* V5MnFe4 (space group P4/mmm), +3% biaxial strain in the (001) plane: DFT-PBEsol average volume per atom 11.7 Å3/atom
* LaKSeTe (space group #160), at the lattice parameters of LaTlSeTe: DFT-r2SCAN bulk modulus B_0 32 GPa
* AlGaTe3 (space group #25): DFT-HSE06 average volume per atom 32.5 Å3/atom
* In2SSe2 (space group R3m): r2SCAN+D3(BJ) effective mass of electrons 0.23 m_e
* GeSeTe, 2D sheet, isotropic in-plane strain of +1%: DFT-HSE06 work function φ 5.51 eV
* CaCo2Sn2 (space group #139): DFT-PBEsol density of electronic states g(E) within roughly 0.2 eV on either side of the Fermi level 0.599 states/eV per atom
* KHSe (space group #11): DFT-PBEsol effective mass of electrons 0.33 m_e
* AuBiO2 (space group #12): DFT-r2SCAN effective mass of electrons 0.29 m_e
* Y2Mn3FeSi4 (space group #115): DFT-PBEsol density of electronic states g(E) within roughly 0.2 eV on either side of the Fermi level 0.496 states/eV per atom, spin polarization around the Fermi energy -12.90 %, maximum local spin moment 1.980 μ_B
* scheelite-type SrMoO4 (space group #88): rVV10 effective mass of electrons 2.40 m_e
* Ni5CoPd3Pt (space group #25): DFT-HSE06 (remark: doubtful: the cell isn't fully relaxed) average volume per atom 13.3 Å3/atom
* Zn5HgSe3Te3 (space group #156), shear strain of +2.25% between the [11-20] and [1-100] directions: DFT-r2SCAN computed smallest valence-to-conduction band gap at the same k-point 0.671 eV
* LaB4C4 (space group #187), +2.4% (0001) biaxial strain, out-of-plane dimension fixed: MS1 computed E_g 0.00 eV
* W3VSi8 (space group #65): rev-vdW-DF2 density of electronic states g(E) within roughly 0.4 eV on either side of the Fermi level 0.242 states/eV per atom
* anti-K2NiF4-type K4OBr2, ε_[110] = +3%, uniaxial: DFT-r2SCAN a 5.192 Å, lattice parameter c 16.46 Å, ρ_calc 2.488 g cm⁻³, mean nearest-neighbour distance 2.783 Å, distance from bromine to the closest atom in its first coordination shell 3.321 Å, distance from Br to its farthest first-shell neighbor 3.753 Å; vs experiment: unstrained K4OBr2 (I4/mmm): a = 5.145, c = 16.527 Å (structure determination)
* In4NAsSb2 (space group #156): PET-OMat-S (machine-learned potential) lowest Γ-point phonon frequency excluding acoustic modes (imaginary reported as negative) 21.71 cm-1
* InAlWO6 (space group #163), biaxial ε_∥ = +1.2%, (11-20) plane: DFT-PBEsol computed E_g 2.49 eV
* WP (space group #109): rev-vdW-DF2 average volume per atom 14.6 Å3/atom; vs experiment: WP (Pnma): volume 14.39 Å³/atom (diffraction)
* Co2AlPb2 (space group P-3m1): DFT-PBEsol lowest Γ-point phonon frequency excluding acoustic modes (imaginary reported as negative) 61.48 cm-1
* AuCu3-type UIn3: MACE-MPA-0 (machine-learned potential) (remark: not the ground state) Voigt–Reuss–Hill shear modulus 42.00 GPa, VRH Young's modulus 103.9 GPa, stiffness matrix element C11 108.7 GPa, stiffness matrix element C12 44.21 GPa, stiffness matrix element C44 50.13 GPa, ν_VRH 0.236
* Zr5Si4 (space group #166), biaxial ε_∥ = +1.5%, (0001) plane: WC density of electronic states g(E) within roughly 0.2 eV on either side of the Fermi level 0.372 states/eV per atom
* HfZrAl (space group P63/mmc): MACE-MPA-0 (machine-learned potential) average volume per atom 20.1 Å3/atom
* PtAgCu2Al6 (space group P3m1): HSE03+SOC computed E_g 0.00 eV
* 3R β-CuCNS, ε_[11-20] = -1.6%, uniaxial: WC effective mass of electrons 0.51 m_e